CsCl-type CsI (space group Pm-3m) by BLYP -> isotropic shear modulus 3.54 GPa, isotropic Young's modulus 9.23 GPa, isotropic Poisson's ratio 0.305, elastic constant C11 18.6 GPa, elastic constant C12 2.5 GPa, elastic constant C13 2.5 GPa; vs observed: shear modulus 7.37 GPa (CsCl type, 286 K, Hill average of single-crystal elastic constants, ultrasonic pulse), Young's modulus 18 GPa, Poisson's ratio 0.255 (CsCl type, 286 K, Hill average of single-crystal elastic constants, ultrasonic pulse), C11 24.5 GPa (CsCl type, single crystal, 298 K), C12 6.61 GPa (CsCl type, single crystal, 298 K, adiabatic)
CuNb3O8 (space group P21/c) by r2SCAN -> cohesive energy 6.38 eV per atom
distorted-rutile NbO2 (space group I41/a) by r2SCAN -> isotropic shear modulus 91.1 GPa, isotropic Young's modulus 242 GPa, isotropic Poisson's ratio 0.329, elastic constant C11 395 GPa, elastic constant C12 125 GPa, elastic constant C13 176 GPa; vs observed: shear modulus 97.19 GPa (tetragonal, 296 K, Hill average from single-crystal constants, ultrasonic pulse), Poisson's ratio 0.318 (tetragonal, 298 K, Hill average from single-crystal constants, ultrasonic pulse), C11 433 GPa (low-temperature phase (distorted rutile), single crystal, low temperature), C12 93 GPa (single crystal, 293 K), C13 173 GPa (295 K, ultrasonic velocities)
high-temperature Ru2Ge3, geometry optimized with r2SCAN by HISS -> calculated least direct gap 0.92 eV; vs observed: band gap 0.34 eV (tetragonal (high-temperature), high-temperature phase, from resistivity, resistivity vs temperature)
BeAl2O4 (space group Pnma) by RPBE -> formation energy -2.7 eV per atom; vs observed: formation enthalpy -2301 kJ/mol (298 K, Kubaschewski's thermochemical tables)
NaCl-type KI by r2SCAN+rVV10 -> isotropic shear modulus 7.17 GPa, isotropic Young's modulus 18.4 GPa, isotropic Poisson's ratio 0.281, elastic constant C11 36.0 GPa, elastic constant C12 3.0 GPa, elastic constant C13 3.0 GPa; vs observed: shear modulus 5.96 GPa, Young's modulus 15 GPa (polycrystal, 298 K), Poisson's ratio 0.288 (rock salt, single crystal, 298 K, Hill average of single-crystal constants, ultrasonic pulse), C11 27.6 GPa (295 K), C12 4.3 GPa (rocksalt)
Tl (space group P63/mmc) by vdW-DF-cx -> volume 29 Å³ per atom; vs observed: volume 28.57 Å³/atom (297 K, diffraction)
fluorite-type PbF2 by r2SCAN+D3 -> bulk modulus 79 GPa; vs observed: bulk modulus 61.07 GPa (fluorite, 300 K, adiabatic, from single-crystal elastic constants, ultrasonic pulse)
Ti5Ge3 (space group P63/mcm) by r2SCAN -> formation energy -0.8 eV per atom; vs observed: formation enthalpy -558.4 kJ/mol (powder, 298 K, Knudsen effusion mass spectrometry)
B3 MgS by LAK -> lattice constant a 5.660 Å; vs observed: a = 5.62 Å (zincblende)
α-Cr2O3 by PBEsol -> formation energy -2.0 eV per atom; vs observed: formation enthalpy -1128.4 kJ/mol (hexagonal, 298 K)
A15 V3Sn by r2SCAN -> formation energy -0.1 eV per atom; vs observed: formation enthalpy -66.9 kJ/mol (cubic, 298 K)
rhombohedral B4C (space group R-3m), geometry optimized with r2SCAN by RPA -> formation energy -0.1 eV per atom; vs observed: formation enthalpy -71.58 kJ/mol (298 K)
hexagonal La2O3 by LAK -> volume 17 Å³ per atom; vs observed: La2O3 (Ia-3): volume 18.62 Å³/atom (diffraction)
Co2TiSi (space group Fm-3m) by revPBE -> lattice constant a 5.781 Å; vs observed: a = 5.729 Å (powder X-ray diffraction)
KBaB5O9 (space group P21/c), on the r2SCAN structure by r2SCAN0 -> calculated band gap 7.8 eV
CdSb-type ZnAs by r2SCAN0 -> volume 19 Å³ per atom; vs observed: volume 19.49 Å³/atom (300 K, diffraction)
Ce3Al (space group P63/mmc) by PBE+D3 -> magnetic moment 0.0 μB per atom
BaMn2As2 (space group I4/mmm), geometry optimized with r2SCAN by r2SCAN with its own U and V -> spin moment of Mn 4.39 μB; vs observed: ordered moment 3.88 μB (tetragonal ThCr2Si2-type, for Mn, 10 K, neutron powder diffraction)
SrCd2Sb2 (space group P-3m1) by BEEF-vdW -> formation energy -0.5 eV per atom
rhombohedral GaF3 by PBEsol -> volume 12 Å³ per atom; vs observed: volume 11.77 Å³/atom (293 K, diffraction)
cubic VN by vdW-DF-cx -> formation energy -1.2 eV per atom; vs observed: formation enthalpy -218 kJ/mol (face centred cubic)
demicheleite-(Cl) (BiSCl), geometry from r2SCAN plus rVV10 nonlocal correlation by evGW0 -> calculated band gap 2.9 eV; vs observed: band gap 1.89 eV (experimental value quoted from Springer Materials)
La2MgTiO6 (space group P21/c) by BEEF-vdW -> formation energy -3.3 eV per atom
scheelite SrWO4 (space group I41/a) by PBE0 -> highest phonon at Γ with LO-TO splitting 956 cm⁻¹
stibnite Sb2S3 (space group Pnma) by rev-vdW-DF2 -> longitudinal speed of sound 3.37 km/s, transverse speed of sound 1.90 km/s, Debye temperature 209 K; vs observed: Debye temperature 310 K (orthorhombic)
dreyerite (BiVO4) by PBE+U -> bulk modulus 108 GPa; vs observed: BiVO4 (C2/c): bulk modulus 150 GPa
NdB6 (space group Pm-3m) by optB88-vdW -> formation energy -0.5 eV per atom; vs observed: formation enthalpy -327 kJ/mol (at 298 K)
hexagonal PtPb by r2SCAN+D4 -> formation energy -0.3 eV per atom; vs observed: formation enthalpy -69 kJ/mol (give or take 0.034, by direct synthesis calorimetry)
MnSO4 (space group Cmcm) by rVV10 -> calculated least direct gap 2.20 eV
cubic GaN by rev-vdW-DF2 -> volume 12 Å³ per atom; vs observed: GaN (P63mc): volume 11.52 Å³/atom (diffraction)
body-centered tetragonal In by PBE -> elastic constant C33 38.9 GPa, elastic constant C44 5.5 GPa, elastic constant C66 3.1 GPa; vs observed: C33 44.4 GPa (single crystal, 293 K), C44 6.55 GPa (single crystal, 293 K), C66 12.2 GPa (single crystal, 293 K)